Calculated properties

compound & space group & system & theory & result & observed \\
\hline
CeC$_{3}$O$_{6}$H$_{3}$ & R3m & ε$_{biax}$ = -1% in the (0001) plane & MACE-MPA-0 (machine-learned potential) & strain energy E$_{s}$ 0.892 meV per atom; mean in-plane stress (negative in compression) -1.379 GPa & - \\
MgSnN$_{2}$ (magnesium tin nitride) & P3m1 & under 16 GPa pressure & DFT (r2SCAN) & calculated E$_{g}$^dir 0.480 eV & MgSnN2 (alloy, Fm-3m) at ambient pressure: band gap 2.3 eV \\